NiAs-type chromium monotelluride (space group P6_3/mmc); MS0; volume per atom: 23.2 Å³ per atom [observed: volume 21.31 Å³/atom (diffraction)]
SnAl2GeP4 (space group Fmm2); r²SCAN; volume per atom: 21.3 Å³ per atom
zirconium niobium selenide ZrNb3Se8 (space group R-3m), +1.2% biaxial strain in the (0001) plane; GFN1-xTB (tight binding) (remark: doubtful: it relaxed to a cell whose proportions differ from the given one's by over 8%); volume per atom: 19.6 Å³ per atom
ZrZnPbAl (space group Pmmm), -1.6% biaxial strain in the (001) plane; r²SCAN; volume per atom: 19.4 Å³ per atom
sodium aluminum fluoride (space group I4/mmm), at 10 GPa; HSE06; volume per atom: 12.3 Å³ per atom [observed: Na3AlF6 (P21/c) at ambient pressure: volume 11.74 Å³/atom (diffraction)]
NbFe2Ni5 (space group I4/mmm); PBEsol; volume per atom: 11.4 Å³ per atom
cobalt palladium platinum telluride CoPd2PtTe6 (space group R-3), at 1 GPa; r²SCAN; volume per atom: 22.9 Å³ per atom
Sc6SnGeS4 (space group C2/m); SevenNet-l3i5 (machine-learned potential); volume per atom: 19.4 Å³ per atom
barium lead sulfide Ba2PbS3 (space group P-3m1), P3m1 order with 17% unlike pairs; PET-OMat-S (machine-learned potential); volume per atom: 31.4 Å³ per atom
Nb6V intermetallic (space group C2/m); r²SCAN; volume per atom: 17.4 Å³ per atom
HfPt3Zn2 intermetallic (space group P4/mmm); PET-MAD-S 1.6 (machine-learned potential) (remark: doubtful: it relaxed to a cell whose proportions differ from the given one's by over 8%); volume per atom: 15.4 Å³ per atom
LaYSbAs (space group R3m); optB88-vdW; volume per atom: 29.9 Å³ per atom
Ti3SiB (space group Cmcm), at 4 GPa; PET-OMAD-S (machine-learned potential); volume per atom: 13.5 Å³ per atom
Sn2CrTe2F2 (space group P-4m2), +4.5% biaxial strain in the (001) plane; PET-OMat-S (machine-learned potential) (remark: not the ground state); volume per atom: 24.9 Å³ per atom
zirconium titanium tantalum nitride Zr3Ti3Ta2N2 (space group Fmmm); PET-OMAD-S (machine-learned potential); volume per atom: 15.8 Å³ per atom
Au9CuAg2 (space group Cmmm); SevenNet-l3i5 (machine-learned potential); volume per atom: 17.6 Å³ per atom